Computed values

- Sn2Ge5Si (P3m1): PBE unit-cell parameter a 4.212 Å, lattice parameter c 13.76 Å
- cubic CsPbBr3 (Pm-3m): r2SCAN unit-cell parameter a 5.937 Å, calculated density 4.600 g/cm3, mean nearest-neighbor separation 3.215 Å, average nearest-neighbor distance around Br (CN = 2) 2.969 Å; vs expt.: a = 5.874 Å (perovskite, high-temperature form); CsPbBr3 (orthorhombic, Pnma): density 4.86 g/cm³
- Pt5CdAs (P4/mmm), Si substituting for As, 1 in 4: PBE unit-cell parameter a 4.009 Å, lattice parameter c 7.261 Å, average nearest-neighbor distance at the 8-coordinate dopant site 2.479 Å, ΔV/V (per-atom volumes) -0.770 %
- WMo3S6Se2 (Pmm2), Br substituting for Se, 1 in 4: r2SCAN+D3(BJ) unit-cell parameter a 3.200 Å, b lattice parameter 12.56 Å, lattice parameter c 5.548 Å, average nearest-neighbor distance at the 3-coordinate dopant site 2.624 Å, ΔV/V (per-atom volumes) 0.143 %
- tetragonal In2PN (P-4m2, No. 115): PBE unit-cell parameter a 3.894 Å, lattice parameter c 5.495 Å
- NiSi3P4 (I-42m): LDA unit-cell parameter a 5.134 Å, lattice parameter c 10.30 Å; vs expt.: a = 5.16, c = 10.35 Å
- SnHfGeSiO8 (Imm2): PBEsol unit-cell parameter a 6.412 Å, b lattice parameter 6.517 Å, lattice parameter c 5.997 Å, calculated density 6.971 g/cm3, mean nearest-neighbor separation 1.865 Å, average nearest-neighbor distance around Ge (CN = 6) 1.929 Å
- GaNbO4 (C2/m): PBEsol unit-cell parameter a 12.53 Å, b lattice parameter 3.792 Å, lattice parameter c 6.612 Å, calculated density 5.035 g/cm3, mean nearest-neighbor separation 1.884 Å, β angle of the conventional unit cell 107.9 degrees; vs expt.: a = 12.66, b = 3.792, c = 6.615 Å (diffraction, on the paper's own axes)
- Hf3Sb (P63/mmc): PBE unit-cell parameter a 6.222 Å, lattice parameter c 5.148 Å, calculated density 12.65 g/cm3, mean nearest-neighbor separation 3.083 Å, minimum nearest-neighbour distance 3.074 Å; vs expt.: Hf3Sb (Fe3P type, I-4): density 12.37 g/cm³ (X-ray density, X-ray powder diffraction)
- cubic HgTe (F-43m, No. 216), Sb-on-Te substitution (Sb_Te), 25% Sb: PBE unit-cell parameter a 6.628 Å, average nearest-neighbor distance at the 4-coordinate dopant site 2.789 Å, ΔV/V (per-atom volumes) -1.284 %
- In4P2AsSb (P1): PBEsol unit-cell parameter a 4.295 Å, b lattice parameter 7.472 Å, lattice parameter c 7.474 Å, calculated density 5.266 g/cm3, mean nearest-neighbor separation 2.593 Å, average nearest-neighbor distance around Sb (CN = 4) 2.766 Å
- orthorhombic MgCdF4 (Cmmm, No. 65), under +1.5% of biaxial strain in the (010) plane ({110} on the underlying tetragonal axes): PBEsol unit-cell parameter a 6.919 Å, b lattice parameter 7.060 Å, lattice parameter c 3.290 Å